{"compound": "SnCaNa₂STe₃", "space_group": "Cm, #8", "system": "+1% biaxial strain in the (100) plane", "method": "r2SCAN", "volume [Å³ per atom]": 37.7}
{"compound": "Mo₅Ti₃", "space_group": "P-4m2, #115", "method": "PBEsol", "volume [Å³ per atom]": 15.3}
{"compound": "Al₅Ga₂P₄As₃", "space_group": "R3m, #160", "method": "r2SCAN", "volume [Å³ per atom]": 21.5}
{"compound": "Co₈B₃C", "space_group": "P422, #89", "method": "MS0", "remark": "doubtful", "volume [Å³ per atom]": 8.5}
{"compound": "CdAg₂GeTe₂Se₂", "space_group": "C2, #5", "system": "-1.5% biaxial strain in the (100) plane", "method": "PBEsol", "volume [Å³ per atom]": 28.0}
{"compound": "ordered Mg₀.₅Zn₀.₅O", "space_group": "P-4m2, #115", "system": "-3% biaxial strain in the (001) plane", "method": "PBEsol", "volume [Å³ per atom]": 11.6}
{"compound": "Zn₂HgCdSe₄", "space_group": "Cm, #8", "system": "-2% uniaxial strain along [100]", "method": "HSE06", "volume [Å³ per atom]": 25.9}
{"compound": "MgAuZn2", "space_group": "I4/mmm", "method": "r2SCAN", "volume [Å³ per atom]": 15.7}
{"compound": "WAg₃O₃F₃", "space_group": "R3, #146", "method": "r2SCAN", "volume [Å³ per atom]": 14.0}
{"compound": "BiZrMg", "space_group": "P4/nmm, #129", "method": "r2SCAN+SOC", "volume [Å³ per atom]": 24.4}
{"compound": "In₂AlPd₉", "space_group": "Immm, #71", "system": "+0.8% biaxial strain in the (001) plane", "method": "HSE06", "volume [Å³ per atom]": 15.6}
{"compound": "ZrScP₂", "space_group": "R-3m, #166", "method": "LAK", "volume [Å³ per atom]": 19.0}
{"compound": "Ag₃ZnPt₄La₂", "space_group": "C222, #21", "system": "+1% biaxial strain in the (100) plane", "method": "r2SCAN", "volume [Å³ per atom]": 20.7}
{"compound": "rutile (TiO₂)", "method": "SCAN+rVV10", "volume [Å³ per atom]": 10.4, "experimental value": "volume 10.38 Å³/atom (diffraction)"}
{"compound": "alpha-V₂Zn₂O₇", "system": "-0.5% uniaxial strain along [001]", "method": "SevenNet-0+D3(BJ) (machine-learned potential)", "volume [Å³ per atom]": 13.4, "experimental value": "unstrained V2Zn2O7 (C2/m): volume 12.71 Å³/atom (diffraction)"}
{"compound": "epsilon-SnAg₃", "space_group": "Pmmn, #59", "system": "-2% biaxial strain in the (001) plane", "method": "PBEsol", "volume [Å³ per atom]": 17.9, "experimental value": "unstrained SnAg3 (Pmmn): volume 18.49 Å³/atom (diffraction)"}
{"compound": "η-Sn₄Au", "space_group": "Ccce, #68", "method": "OFR2", "volume [Å³ per atom]": 24.9, "experimental value": "Sn4Au (Aea2): volume 24.84 Å³/atom (diffraction)"}
{"compound": "ZnHfCd", "space_group": "I4mm, #107", "method": "PBEsol", "volume [Å³ per atom]": 18.1}
{"compound": "AlAgB₄", "space_group": "P6/mmm, #191", "method": "r2SCAN", "volume [Å³ per atom]": 9.5}
{"compound": "Pt₃Mo", "space_group": "Pmmn, #59", "system": "+1.6% biaxial strain in the (100) plane", "method": "r2SCAN", "volume [Å³ per atom]": 15.5}
{"compound": "LaTi2TaO8", "space_group": "I-4m2", "method": "PET-OMat-S+D3(BJ) (machine-learned potential)", "volume [Å³ per atom]": 13.2}
{"compound": "Sr2Au", "space_group": "Pnnm", "method": "PET-MAD-S 1.6 (machine-learned potential)", "volume [Å³ per atom]": 41.3}
{"compound": "MoPtAl2", "space_group": "P4/mmm", "system": "-2% biaxial strain in the (001) plane", "method": "r2SCAN-L", "volume [Å³ per atom]": 14.6}
{"compound": "In₃Ru", "space_group": "P4₂/mnm, #136", "system": "+2% biaxial strain in the (110) plane", "method": "optPBE-vdW", "volume [Å³ per atom]": 24.1}